First-principles data

According to GGA-PBEsol, Cr₂ScSi₂ (#139) (at the lattice parameters of SmCr₂Si₂) (remark: doubtful) has a magnetic moment of 0.2 μ_B/atom.
At the r²SCAN level, N₇Ru₅VZr (#160) shows a ΔH_f of 0.0 eV atom⁻¹.
At the N12 level, VZrPtS6 (P3m1) shows a density of states N(E) averaged over approximately E_F ± 0.2 eV of 0.316 states/eV per atom, a spin polarization ratio near the Fermi energy of 75.79 % and a max. atomic spin moment m_s of 1.141 μ_B.
According to PET-OMAD-S (machine-learned potential), LaSn₂Ta₂ (#139) has a lowest ω_opt(Γ) (< 0 if imaginary) of 92.54 cm^-1.
According to r²SCAN, Al₅Ni₄Ti (#123) (-1% equibiaxial strain in (001)) has a strain along the (001) plane normal of 1.052 %.
According to GGA-PBEsol, Cu₈InSn₂ (#12) has a ΔH_f of 0.1 eV atom⁻¹.
At the PET-OMat-S+D3(BJ) (machine-learned potential) level, Ga₂MgSSe₃ (#1) shows a Hill shear modulus of 21.13 GPa, a Hill-averaged Young's modulus of 53.69 GPa, an isotropic Poisson ratio (VRH) of 0.271, an aggregate compressional wave velocity V_P of 3.970 km s⁻¹, a S-wave velocity of the polycrystalline material of 2.227 km s⁻¹ and an elastic Debye temperature θ_D of 255.5 K.
According to LDA+U+SOC, BaYAlO4 (I4mm) has an effective mass of electrons of 0.54 mₑ.
According to GGA-PBEsol, CoAg2Al2 (R3m) (spins ferromagnetic) has a magnetic moment of 0.2 μ_B/atom.
According to GGA-PBEsol, CdNi₂Pd (#123) has a B_0 of 168 GPa.
According to PET-OMat-S+D3(BJ) (machine-learned potential), HgNa₄P₂ (#166) has a cell volume per atom of 25 Å³ per atom. In the lab, it shows a volume of 26.32 Å³/atom (diffraction).
According to GGA-PBEsol, Am₂BrClO₂ (#99) (+3% equibiaxial strain in (100)) (remark: doubtful) has a density of states N(E) averaged over approximately E_F ± 0.2 eV of 1.643 states/eV per atom and a spin polarization ratio near the Fermi energy of 100 %.
At the r²SCAN level, NiSi₂Sr (#63) shows a density of states N(E) averaged over approximately E_F ± 0.2 eV of 0.445 states/eV per atom.
According to GGA-PBEsol, Mo₂Zr₅ (#139) (at the lattice parameters of Nb₅Mo₂) has a density of states N(E) averaged over approximately E_F ± 0.2 eV of 1.282 states/eV per atom.
According to GGA-PBEsol, AlMn₃Mo₂ (#65) has a ΔH_f of -0.1 eV atom⁻¹.
At the PET-MAD-S 1.6 (machine-learned potential) level, LaAgIn5 (P4/mmm) shows a ΔH_f of -0.4 eV atom⁻¹.
According to MACE-MPA-0 (machine-learned potential), CsMoO₆Se (#149) has a B_0 of 38 GPa.
At the GGA-PBEsol level, Ni₇Ta (#139) (at the lattice parameters of TaPd₇) shows an average nearest-neighbor distance of 2.696 Å and an average Ni-site bond length (12 nearest neighbors) of 2.761 Å.
At the GGA-PBEsol level, GeIrMoRe (#216) shows a lowest ω_opt(Γ) (< 0 if imaginary) of 123.4 cm^-1.
According to PBEsol+SOC, LaOSnSr₂ (#123) has a density of states N(E) averaged over approximately E_F ± 0.2 eV of 0.478 states/eV per atom.
At the HSE level, GeLaLuN₂O₂ (#156) shows a calculated smallest direct gap of 2.597 eV.
At the RPA@PBEsol level, NV (#139) (remark: doubtful: it includes the strain energy of another functional's geometry) shows a ΔH_f of -1.0 eV atom⁻¹. In experiments on NV (Fm-3m), the formation enthalpy is -217.1 kJ/mol (298.15 K).
According to HSE06+D3, C4H4N8 (P21/c) (at 1 GPa) has a cell volume per atom of 10 Å³ per atom. In experiments on C4H4N8 (P21/c) at ambient pressure, the volume is 10.52 Å³/atom (293 K, diffraction).
According to PET-OMat-S (machine-learned potential), As₆FePt (#12) has a lowest ω_opt(Γ) (< 0 if imaginary) of 104.6 cm^-1.
At the rVV10 level, C₆H₁₀Cl₄N₄Pt (#2) (at 1.5 GPa) (remark: doubtful) shows a m_h* (harmonic average over directions) of 3.086 mₑ.
According to GGA-PBEsol, Mn₃P₄ (#71) has a magnetic moment of 0.6 μ_B/atom.
At the HISS level, Fe₇Ni₃ (#12) (+2% strain along the [001] axis, no transverse cell relaxation) shows a calculated band gap E_g of 0.0 eV.
At the r²SCAN level, Cu₇Ni₂Sn₃ (#156) (at 5 GPa) shows a calculated band gap E_g of 0.0 eV.
At the LDA level, WTaCo8Al2 (P3m1) shows a density of states N(E) averaged over approximately E_F ± 0.4 eV of 1.294 states/eV per atom, a spin polarization ratio near the Fermi energy of -4.69 % and a max. atomic spin moment m_s of 0.503 μ_B.
According to LDA, Pb₃S₄Sn (#221) has a B_0 of 66 GPa.
According to HSE, K2NiF4-type Ca₂GeO₄ (#139) (+0.75% equibiaxial strain in (100)) has a c of 11.81 Å, a D_calc of 4.363 g/cm³, an average nearest-neighbor distance of 1.995 Å, a shortest bond length from Ca to its first coordination sphere of 2.289 Å, a maximum distance from Ca to its first-shell neighbors of 2.649 Å and a strain along the (100) plane normal of -0.480 %. Experimentally, unstrained Ca2GeO4 (K2NiF4 type, I4/mmm) has a = 3.7, c = 11.88 Å (298 K, X-ray powder diffraction) and a density of 4.42 g/cm³ (298 K, X-ray density, X-ray powder diffraction).
At the GW (G0W0 from r2SCAN) level, Ca2Zr2S3O3 (Fmm2) shows a calculated band gap E_g of 2.8 eV.